MgCuAl (space group Imma, #74), pressurized to 15 GPa by hybrid DFT (HSE06) => computed band gap 0.00 eV
Sc3Pt2Al (space group Immm, #71) by hybrid DFT (HSE06) => computed band gap 0.00 eV
Ta4Nb4MnFe (space group Cmmm, #65) by hybrid DFT (HSE06) => computed band gap 0.00 eV
K5PS (space group P4/mmm, #123) by DD-RSH-CAM => computed band gap 1.57 eV
Cu4P (space group I4/m, #87), in the Cu4As lattice by HSE12 => computed band gap 0.00 eV
NiAlGe (space group F-43m) by optPBE-vdW => computed band gap 0.00 eV
KZn2BO3Br2 (space group R32, #155) by DFT (r2SCAN) => computed band gap 4.30 eV [experiment: optical gap 6.01 eV (UV absorption edge)]
PbCu2SiSe2Te2 (space group C2, #5) by hybrid DFT (HSE06) => computed band gap 1.41 eV
Sc2InGaN4 (space group P3m1, #156), uniaxial strain ε = -0.8% along [0001] by hybrid DFT (HSE06) => computed band gap 2.48 eV
Si3Ge2Sn (space group I-4m2, #119), uniaxial strain ε = -1.2% along [001] by revM06 => computed band gap 1.84 eV
Al3GaC2O2 (space group Fmm2, #42), uniaxial strain ε = -0.8% along [010] by AM05 => computed band gap 0.85 eV
Ta2W2Ru (space group C2/m) by HSE03+SOC => computed band gap 0.00 eV